Simulation summary

[DFT-LDA] fcc Pt: average DOS within approximately ±0.4 eV of the Fermi level = 1.492 states/eV per atom
[DFT (PBEsol)] Pb in No. 225: average DOS within approximately ±0.4 eV of the Fermi level = 0.484 states/eV per atom, Voigt–Reuss–Hill shear modulus = 12.13 GPa, VRH Young's modulus = 33.48 GPa, C11 = 54.67 GPa, C12 = 42.77 GPa, C44 = 19.45 GPa [measured: shear modulus 5.4 GPa (polycrystal, rolled), Young's modulus 15.9 GPa (293 K), C11 50 GPa (cubic, single crystal, 298 K, adiabatic), C12 39 GPa (single crystal, 300 K), C44 15 GPa (cubic, single crystal, 298 K, adiabatic)]
[WC] Nb2VB6 (niobium vanadium boride) in No. 166: average DOS within approximately ±0.4 eV of the Fermi level = 0.410 states/eV per atom
[AM05] Sc-Pt-Au compound Sc3Pt2Au in No. 164: average DOS within approximately ±0.4 eV of the Fermi level = 0.677 states/eV per atom, alloy formation enthalpy from the Pm-3m parent compounds ScAu and ScPt = 5.551 meV/atom
[LDA (VWN)] alpha-Mg: average DOS within approximately ±0.4 eV of the Fermi level = 0.399 states/eV per atom, orientationally averaged unscreened plasma frequency = 7.984 eV, Drude ħω_p (ab-plane component) = 7.742 eV, unscreened plasma frequency along c = 8.447 eV, ρ0λ averaged over transport directions = 8.986 10⁻¹⁶ Ω m², in-plane ρλ product = 9.359 10⁻¹⁶ Ω m²
[SCAN] L12 Ag3Au in No. 221: average DOS within approximately ±0.4 eV of the Fermi level = 0.256 states/eV per atom
[DFT (PBEsol)] Cu3Au-type Pt3Zn: average DOS within approximately ±0.4 eV of the Fermi level = 0.762 states/eV per atom
[DFT (PBEsol)] La3LuS4 in Pm-3m: average DOS within approximately ±0.4 eV of the Fermi level = 0.507 states/eV per atom, Voigt–Reuss–Hill shear modulus = 43.44 GPa, VRH Young's modulus = 113.0 GPa, maximum zone-centre phonon frequency ω_max of the modelled cell = 292.1 cm^-1, alloy formation enthalpy from the Fm-3m parent compounds LaS and LuS = 66.31 meV/atom, ν (Hill average) = 0.300
[DFT (PBEsol)] bcc Li: average DOS within approximately ±0.4 eV of the Fermi level = 0.496 states/eV per atom, Voigt–Reuss–Hill shear modulus = 4.20 GPa, VRH Young's modulus = 11.45 GPa, C11 = 14.77 GPa, C12 = 13.53 GPa, C44 = 11.21 GPa [measured: shear modulus 4 GPa (298 K, Hill average of elastic constants measured by nanoindentation), Young's modulus 11.8 GPa, C11 13.5 GPa (cubic, single crystal, 298 K, adiabatic), C12 11.3 GPa (bcc, single crystal, 195 K, adiabatic), C44 8.8 GPa (bcc, 298 K)]
[SCAN] B2 RuAl: average DOS within approximately ±0.4 eV of the Fermi level = 0.712 states/eV per atom
[DFT-LDA] Y-Zn compound YZn in No. 166: average DOS within approximately ±0.4 eV of the Fermi level = 0.921 states/eV per atom
[DFT (PBE)] L10 CuPd (remark: doubtful): average DOS within approximately ±0.4 eV of the Fermi level = 0.656 states/eV per atom
[r2SCAN meta-GGA] AlB2-type HfB2 in No. 191: average DOS within approximately ±0.4 eV of the Fermi level = 0.087 states/eV per atom
[DFT (PBEsol)] NbV2B6 (niobium vanadium boride) in No. 166: average DOS within approximately ±0.4 eV of the Fermi level = 0.417 states/eV per atom, Voigt–Reuss–Hill shear modulus = 234.0 GPa, VRH Young's modulus = 555.9 GPa, maximum zone-centre phonon frequency ω_max of the modelled cell = 927.0 cm^-1, alloy formation enthalpy from the P6/mmm parent compounds NbB2 and VB2 = 34.76 meV/atom, ν (Hill average) = 0.188
[DFT (PBE)] V-Ir compound VIr3 in No. 221: average DOS within approximately ±0.4 eV of the Fermi level = 0.690 states/eV per atom
[TPSS] Rb-Na compound RbNa2 in No. 164: average DOS within approximately ±0.4 eV of the Fermi level = 0.605 states/eV per atom
[DFT (PBEsol)] TiNbH4 (titanium niobium hydride) in No. 123: average DOS within approximately ±0.4 eV of the Fermi level = 0.382 states/eV per atom, Voigt–Reuss–Hill shear modulus = 56.90 GPa, VRH Young's modulus = 153.6 GPa, maximum zone-centre phonon frequency ω_max of the modelled cell = 1398 cm^-1, alloy formation enthalpy from the Fm-3m parent compounds TiH2 and NbH2 = -1.096 meV/atom, ν (Hill average) = 0.350
[DFT (PBE)] SrGa4 in Fmmm: average DOS within approximately ±0.4 eV of the Fermi level = 0.267 states/eV per atom
[DFT (PBEsol)] L12 TiRh3: average DOS within approximately ±0.4 eV of the Fermi level = 0.895 states/eV per atom, Voigt–Reuss–Hill shear modulus = 145.3 GPa, VRH Young's modulus = 367.6 GPa, C11 = 390.1 GPa, C12 = 196.2 GPa, C44 = 190.5 GPa
[SCAN] ordered Mg0.75Cd0.25 in No. 194 (remark: doubtful: the k-mesh, or the interpolation on it, may be too coarse): average DOS within approximately ±0.4 eV of the Fermi level = 0.297 states/eV per atom
[DFT (PBE)] Ba-Li compound BaLi in No. 221: average DOS within approximately ±0.4 eV of the Fermi level = 1.153 states/eV per atom, enthalpy of mixing ΔH_mix with respect to pure Im-3m barium and Im-3m lithium = 37.81 meV/atom
[revPBE] Ru-Ti-Al compound Ru2TiAl in No. 123: average DOS within approximately ±0.4 eV of the Fermi level = 0.577 states/eV per atom
[DFT (PBEsol)] Ta in Im-3m: average DOS within approximately ±0.4 eV of the Fermi level = 1.274 states/eV per atom, Voigt–Reuss–Hill shear modulus = 68.35 GPa, VRH Young's modulus = 184.9 GPa, C11 = 287.2 GPa, C12 = 170.1 GPa, C44 = 75.78 GPa [measured: shear modulus 69.2 GPa (bcc, polycrystal, 298 K), Young's modulus 186 GPa (wire), C11 260.9 GPa (single crystal, 300 K), C12 161 GPa (bcc, single crystal, 298 K), C44 82.5 GPa (at 25 °C, by ultrasonic pulse superposition, on a single crystal)]
[DFT (PBEsol)] Co-Ni-Al compound CoNiAl2 in No. 123: average DOS within approximately ±0.4 eV of the Fermi level = 0.555 states/eV per atom, degree of spin polarisation around EF = 0.15 %, largest single-site spin moment (m_max) = 0.395 Bohr magnetons, alloy formation enthalpy from the Pm-3m parent compounds NiAl and CoAl = 18.85 meV/atom
[PBE+SOC] rock-salt TiN in No. 225: average DOS within approximately ±0.4 eV of the Fermi level = 0.404 states/eV per atom
[DFT-LDA] bcc K: average DOS within approximately ±0.4 eV of the Fermi level = 0.738 states/eV per atom
[WC] LaCd in R-3m: average DOS within approximately ±0.4 eV of the Fermi level = 1.125 states/eV per atom
[DFT-LDA] In3BN4 in No. 215 (remark: doubtful): average DOS within approximately ±0.4 eV of the Fermi level = 0.018 states/eV per atom
[DFT (PBEsol)] theta-Al2Cu in No. 140: average DOS within approximately ±0.4 eV of the Fermi level = 0.335 states/eV per atom, Voigt–Reuss–Hill shear modulus = 43.43 GPa, VRH Young's modulus = 115.0 GPa, C11 = 182.5 GPa, C12 = 77.27 GPa, C13 = 66.07 GPa [measured: shear modulus 41.4 GPa (4.2 K, ultrasonic pulse-echo), Young's modulus 109.9 GPa (theta phase, 4.2 K, pulse-echo-overlap ultrasound)]
[MS2] Na in No. 12: average DOS within approximately ±0.4 eV of the Fermi level = 0.464 states/eV per atom
[DFT (PBEsol)] bcc In: average DOS within approximately ±0.4 eV of the Fermi level = 0.456 states/eV per atom, C11 = 43.06 GPa, C12 = 43.23 GPa, C44 = 12.68 GPa, maximum zone-centre phonon frequency ω_max of the modelled cell = 89.94 cm^-1
[DFT (PBEsol)] Sc3PbSe4 (scandium lead selenide) in No. 221: average DOS within approximately ±0.4 eV of the Fermi level = 0.614 states/eV per atom, Voigt–Reuss–Hill shear modulus = 36.81 GPa, VRH Young's modulus = 95.28 GPa, maximum zone-centre phonon frequency ω_max of the modelled cell = 189.8 cm^-1, alloy formation enthalpy from the Fm-3m parent compounds ScSe and PbSe = 169.4 meV/atom, ν (Hill average) = 0.294